At the DFT-HSE06 level, half-Heusler ThPtSn shows a calculated smallest direct gap of 1.265 eV.
According to HSE06@PBE, La2NCl3 (space group Ibam) (+1% biaxial strain in the (001) plane) has a calculated smallest direct gap of 4.792 eV.
According to PBE0, Sr2ZrTiO6 (space group P4/mmm) (at 10 GPa) has a calculated smallest direct gap of 4.799 eV.
According to DFT (LDA), Cu2InGaO4 (space group P-3m1) (+2% uniaxial strain along [0001], other dimensions held) has a calculated smallest direct gap of 0.858 eV.
At the HSE06@PBE level, SiGe (space group P3m1, No. 156) shows a calculated smallest direct gap of 0.778 eV.
According to DFT-PBE, Cs4BiTaCl12 (space group P-3m1, No. 164) (remark: doubtful) has a calculated smallest direct gap of 1.526 eV.
According to DFT-PBEsol, zinc germanium nitride (space group P21/c, No. 14) has a calculated smallest direct gap of 1.628 eV. In the lab, ZnGeN2 (Pna21) shows a band gap of 3.3 eV (approximate value).
At the DFT-HSE06 level, Ga2AlP2As (space group P3m1) shows a calculated smallest direct gap of 2.058 eV.
At the GLLB-SC level, CdZn2Se3 (space group P3m1, No. 156) (uniaxially strained by +1.5% along [11-20], zero transverse strain) shows a calculated smallest direct gap of 1.593 eV.
According to DFT-PBEsol, a two-dimensional crystal of indium(III) iodide has a calculated smallest direct gap of 1.974 eV.
According to PBE0, SnSiO4 (space group Pnc2, No. 30) (shear strain of +3.38% between the [001] and [010] directions) has a calculated smallest direct gap of 4.647 eV.
According to GW (G0W0 from PBE), LaOI (space group P4/nmm) (remark: doubtful) has a calculated smallest direct gap of 6.084 eV. Experiment gives it an optical gap of 4.82 eV (powder, diffuse reflectance edge).